{"compound": "Nb2AlC MAX phase", "space_group": "P63/mmc", "method": "SCAN", "computed energy gap [eV]": 0.00, "lab value": "band gap = 0 eV (a metal, no gap)"}
{"compound": "Sn4S4Se3Te", "space_group": "P3m1, No. 156", "method": "PBE+D3(BJ)", "computed energy gap [eV]": 0.00}
{"compound": "ordered InI0.5Br0.5", "space_group": "C2/m, No. 12", "system": "2 + 2 superlattice", "method": "HSE06@PBE", "computed energy gap [eV]": 1.23}
{"compound": "In6N2P2SbAs", "space_group": "P3m1", "system": "1 + 1 superlattice", "method": "r2SCAN meta-GGA", "computed energy gap [eV]": 0.00}